PBE predicts that SrCaRu2O6 (I-42m) (+2.4% biaxial strain in the (001) plane, other dimensions held) has a net magnetic moment μ of 0.39 μB/atom.
TPSS predicts that cubic O3SnSr (Pm-3m, cubic) (+1% [111] uniaxial strain) has a volume of 13.7 Å³ per atom. Experiment gives unstrained O3SnSr (Pnma) a volume of 13.13 Å³/atom (diffraction).
PBEsol+D3 gives Al3Ga2InP6 (Cm, monoclinic) (uniaxial ε_[001] = +1.6%, ε_⊥ = 0) a hole effective mass m_h* harmonically averaged over directions of 0.276 m_e.
PBEsol gives CdSc (Pm-3m, cubic) (keeping the ScRu lattice) a calculated E_gap of 0.00 eV.
revPBE gives rock-salt BiSc (Fm-3m, cubic) a compression modulus of 56 GPa.
PBE gives NbO6Pb2Zr (Fm-3m, cubic) (remark: doubtful: it includes the strain energy of another functional's geometry) a heat of formation of -2.18 eV per atom.
PBE+D3(BJ) gives MgO2Sn (P4mm, tetragonal) (under 3 GPa pressure) a conduction-band effective mass of 0.45 m_e.
PBEsol gives ordered Sn0.5Ge0.5Te (P4/mmm, tetragonal) (+1% (100) biaxial strain) a volume of 28.9 Å³ per atom.
LDA gives CGeSnZr (P3m1, trigonal) (remark: doubtful: it includes the strain energy of another functional's geometry) a heat of formation of 0.41 eV per atom.
PET-OMat-S (machine-learned potential) predicts that CN4Nb4W (R3m, rhombohedral) has a compression modulus of 293 GPa.
r2SCAN gives CaCO3 (Pnma) a volume of 12.5 Å³ per atom. In the lab, it shows a volume of 11.35 Å³/atom (diffraction).
LDA gives ordered Sn0.25Ge0.625Si0.125 (R3m, rhombohedral) (under biaxial strain of -3% in the (0001) plane, other dimensions fixed) a DOS within ~0.2 eV of E_F of 0.184 states/eV per atom.
PBEsol gives galena (PbS) (remark: without LO-TO splitting) a top zone-centre optical mode of 77 1/cm. As measured, it has a highest zone-centre phonon of 65.04 cm⁻¹ (300 K, zone-centre TO phonon).
HSE06 predicts that MnTe (Fm-3m) (remark: not the ground state) has a maximum site-projected spin moment of 4.484 μ_B. Measurements on MnTe (NiAs type, P63/mmc) find an ordered moment of 5 μB (for Mn).
PET-OMat-S (machine-learned potential) predicts that GeSi5C6 (P31m) has a heat of formation of -0.15 eV per atom.
PBE predicts that ordered Ge0.875Si0.125 (Pmm2, orthorhombic) (+3% (100) biaxial strain) has a strain energy E_s of 17.43 meV atom⁻¹ and a mean in-plane stress σ_∥ (positive = tensile) of 3.725 GPa.
PBE predicts that CuNbO3 (R-3, rhombohedral) (remark: without LO-TO splitting) has a top zone-centre optical mode of 669 1/cm.
LDA gives CrN3Ta2 (P-6m2, hexagonal) (under 4 GPa pressure) a volume of 9.5 Å³ per atom.
BLYP gives CoFe3Pd2 (P3m1, trigonal) a net magnetic moment μ of 1.72 μB/atom.
TPSS gives COZr2 (P6_3/mmc, hexagonal) (remark: doubtful: it includes the strain energy of another functional's geometry) a heat of formation of -1.88 eV per atom.
PBEsol gives Ge4NiPt3Zr4 (R3m, rhombohedral) a heat of formation of -0.97 eV per atom.
PBE predicts that ordered Ta0.5Nb0.5P (Pmm2, orthorhombic) (-0.8% [010] uniaxial strain) has a cell parameter a of 3.335 Å, a b-axis length of 3.309 Å, a c lattice constant of 5.775 Å, a D_calc of 8.748 g/cc, an average distance from each atom to its closest neighbor of 2.538 Å and a minimum first-shell distance around Ta of 2.536 Å.
PET-MAD-S 1.6+D3(BJ) (machine-learned potential) predicts that F2HLi (R-3m, rhombohedral) has a heat of formation of -2.49 eV per atom. Measurements on it find a formation enthalpy of -225.22 kcal/mol (298 K).
PBEsol predicts that Na6S5O (P3) has a lowest zone-center optical phonon frequency (negative if imaginary) of 53.36 1/cm.
GFN1-xTB (tight binding) gives C4Si3Ta (P3m1, trigonal) (+0.8% [11-20] uniaxial strain) a DOS within ~0.4 eV of E_F of 0.262 states/eV per atom.
LDA predicts that Ga2InP3 (P3m1, trigonal) has a conduction-band effective mass of 0.08 m_e.
r2SCAN predicts that GaSc3O6 (R3) has a conduction-band effective mass of 1.89 m_e.
LDA gives Nb2O6Ti (P-3m1, trigonal) a DOS within ~0.2 eV of E_F of 0.713 states/eV per atom, a spin polarisation near the Fermi level of 65.75 % and a maximum site-projected spin moment of 0.609 μ_B.
HSE06@PBE gives CdHg2Mg3Te6 (Pm, monoclinic) a calculated E_gap of 1.10 eV.
PBE predicts that ordered GaP0.8As0.2 (I-4m2, tetragonal) has a volume of 21.3 Å³ per atom.
vdW-DF-cx predicts that a sheet of HfZrTiSe6 (-1.2% biaxial strain in its plane) has a calculated E_gap of 0.00 eV.
r2SCAN gives CSi2Te8Zr (P3m1, trigonal) a DOS within ~0.4 eV of E_F of 0.607 states/eV per atom.